With GGA-PBEsol, we obtain for Ge₂SiC (P4̄m2) ((001) in-plane biaxial strain of -2%) a lattice parameter along the a axis of 3.493 Å, a c of 5.236 Å, a density ρ of 4.817 g/cc, an average nearest-neighbour interatomic distance of 2.125 Å, a minimum distance from Si to its nearest neighbors of 2.318 Å and a maximum distance from Si to its first-shell neighbors of 2.318 Å.

Calculations on ErZn₅ (P6/mmm) with GGA-PBE yield a lattice parameter along the a axis of 5.344 Å, a c of 4.235 Å, a density ρ of 7.833 g/cc, an average nearest-neighbour interatomic distance of 2.698 Å, a minimum distance from Er to its nearest neighbors of 3.085 Å and a maximum distance from Er to its first-shell neighbors of 3.409 Å. In experiments on it, a = 5.388, c = 4.185 Å (diffraction).

Calculations on NiCdO4 (Amm2) (at 5 GPa) with PBE+D3(BJ) yield a lattice parameter along the a axis of 3.674 Å, a lattice parameter b of 3.010 Å, a c of 11.32 Å, a density ρ of 6.238 g/cc, an average nearest-neighbour interatomic distance of 1.945 Å and a minimum distance from O to its nearest neighbors of 1.888 Å.

Calculations on ordered Hf₀.₇₅Ti₀.₂₅N (R3̄m) with GGA-PBEsol yield a lattice parameter along the a axis of 3.136 Å, a c of 30.58 Å, a density ρ of 12.23 g/cc, an average nearest-neighbour interatomic distance of 2.206 Å, a minimum distance from Ti to its nearest neighbors of 2.170 Å and a maximum distance from Ti to its first-shell neighbors of 2.170 Å.

Calculations on Ta₂O₅ (Pmmn) with GGA-PBE yield a lattice parameter along the a axis of 3.870 Å, a lattice parameter b of 13.13 Å, a c of 3.905 Å, a density ρ of 7.398 g/cc and an average nearest-neighbour interatomic distance of 1.923 Å. Experimentally, Ta2O5 (α, orthorhombic (low)) has a density of 8.3 g/cm³.

Calculations on Cs₃NbAl₂C₃ (P6̄2m) with GGA-PBE yield a lattice parameter along the a axis of 6.173 Å, a c of 6.226 Å, a density ρ of 4.701 g/cc and an average nearest-neighbour interatomic distance of 2.553 Å.

With rev-vdW-DF2, we obtain for BP (P6₃/mmc) a lattice parameter along the a axis of 3.210 Å, a c of 7.132 Å, a density ρ of 2.180 g/cc, an average nearest-neighbour interatomic distance of 1.853 Å and a shortest B nearest-neighbor distance of 1.853 Å. Experimentally, BP (F-43m) has a density of 2.9 g/cm³.

With GGA-PBEsol, we obtain for RuAl₂ (I4/mmm) a lattice parameter along the a axis of 3.126 Å, a c of 8.432 Å, a density ρ of 6.248 g/cc, an average nearest-neighbour interatomic distance of 2.586 Å, a minimum distance from Al to its nearest neighbors of 2.586 Å and a maximum distance from Al to its first-shell neighbors of 3.126 Å. As measured, RuAl2 (Fddd) has a density of 6.206 g/cm³ (X-ray).